## rutile-type SiO2
DFT-HSE06 results
volume: 7.8 A^3/atom
lab value: volume 7.77 Å³/atom (diffraction)

## W5Ta2Mo2 (space group Immm)
DFT-r2SCAN results
volume: 16.3 A^3/atom

## InSb5Se4Te5 (space group Cm)
MACE-MPA-0+D3(BJ) (machine-learned potential) results
volume: 29.2 A^3/atom

## Gd2O2Te (space group I4/mmm)
DFT-PBEsol results
volume: 19.2 A^3/atom
lab value: volume 19.67 Å³/atom (diffraction)

## Sr3In2As4 (space group C2/m)
PET-OMat-S (machine-learned potential) results
volume: 31.1 A^3/atom

## LuNi2Al5 (space group Immm)
DFT-PBEsol results
volume: 15.7 A^3/atom

## TiPdNiAu (space group I-4m2)
DFT-PBEsol results
volume: 14.1 A^3/atom

## RbKAg2Te2 (space group P-3m1)
MACE-MPA-0 (machine-learned potential) results
volume: 34.8 A^3/atom

## Mg2TiAu3 (space group P4/mmm)
DFT-r2SCAN results
volume: 17.4 A^3/atom

## Fe3Ni4 (space group Immm)
EAM (force field) results
volume: 10.5 A^3/atom

## BAl3N2As2 (space group Cm)
MACE-MPA-0 (machine-learned potential) results
volume: 14.4 A^3/atom

## LuInTeSe (space group Cm)
PET-OMAD-S (machine-learned potential) results
volume: 29.0 A^3/atom

## Rb2PdCl3I (space group Amm2)
DFT-r2SCAN results
volume: 35.0 A^3/atom

## CaLa4N4 (space group I4/m)
DFT-PBEsol results
volume: 19.7 A^3/atom

## Hf2Ni2AlSb (space group I-42d)
DFT-PBEsol results
volume: 17.6 A^3/atom

## H3GaNF3 (space group Aem2)
PBEsol+D3(BJ) results
volume: 8.7 A^3/atom
lab value: volume 9.14 Å³/atom (diffraction)

## Zr4GaSi (space group I422)
OFR2 results
volume: 19.5 A^3/atom

## Y5Ag (space group P4/mmm)
DFT-PBEsol results
volume: 28.4 A^3/atom

## Cs2InBr5 (space group P4/mmm)
DFT-PBEsol results
volume: 39.8 A^3/atom

## Sn4Cd5PbSe2Te8 (space group Amm2)
PET-OMAD-S (machine-learned potential) results
volume: 28.3 A^3/atom

## Co2B (space group I4/mcm)
MACE-MPA-0 (machine-learned potential) results
volume: 8.6 A^3/atom
lab value: volume 8.85 Å³/atom (diffraction)

## Ca2Cu2Ga (space group Immm)
DFT-r2SCAN results
volume: 20.5 A^3/atom

## La5Pb2O12 (space group C2/m)
DFT-r2SCAN results
volume: 16.5 A^3/atom

## Ba2ZnPAs (space group P2_1/m)
PET-OMAD-S (machine-learned potential) results
volume: 30.4 A^3/atom